Calculated properties

crystal & symmetry & case & theory & remark & mean atomic volume [Å3/atom] & experiment \\
\hline
orthorhombic phosphorus & No. 53 & - & r2SCAN+D3(BJ) & doubtful: it relaxed to a cell whose proportions differ from the given one's by over 8% & 20.5 & P (Cmce): volume 19.03 Å³/atom (293 K, diffraction) \\
tetragonal CZTS & No. 121 & - & HSE06 & - & 20.1 & Cu2ZnSnS4 (I-4): volume 20.02 Å³/atom (293 K, diffraction) \\
monoclinic GeH3BCl5NSi & No. 11 & - & MACE-MPA-0+D3(BJ) (machine-learned potential) & - & 19.5 & - \\
monoclinic GeH3BCl5PPb & No. 11 & at 1 GPa & r2SCAN+rVV10 & - & 23.7 & - \\
triclinic Zn5S2Se2Te & No. 2 & - & PET-OMAD-S (machine-learned potential) & - & 18.5 & - \\
rutile tungsten dioxide & - & +1% biaxial strain in the (100) plane & r2SCAN & - & 11.2 & unstrained WO2 (P21/c): volume 11.09 Å³/atom (diffraction) \\
Fe2CoGe & F-43m & - & r2SCAN & - & 11.6 & - \\
La3FeO6 & Cmc21 & spins ferromagnetic & PBEsol & - & 15.4 & - \\
cubic ruthenium & No. 225 & - & EAM (force field) & - & 14.3 & Ru (P63/mmc): volume 13.57 Å³/atom (diffraction) \\
YScAu2Pb2 & P3m1 & - & PBEsol & - & 23.1 & - \\
tetragonal Zn2Pb2SeTe3 & No. 115 & at 3 GPa & LDA & - & 29.7 & - \\
γ-magnesium hydride & - & +1.6% uniaxial strain along [010] & HSE06 & - & 9.9 & unstrained MgH2 (P42/mnm): volume 10.27 Å³/atom (diffraction) \\
orthorhombic ordered Hf0.25Ti0.75O2 & No. 21 & - & r2SCAN & - & 12.1 & - \\
hexagonal potassium niobium sulfide (KNbS2) & No. 187 & - & PBEsol & - & 19.5 & KNbS2 (P63/mmc): volume 19.65 Å³/atom (diffraction) \\
Cs2RbLaF6 & Fm-3m & - & PET-MAD-S 1.6 (machine-learned potential) & - & 24.3 & - \\
monoclinic PdHF6 & No. 12 & -0.75% biaxial strain in the (001) plane & optB88-vdW & - & 11.4 & - \\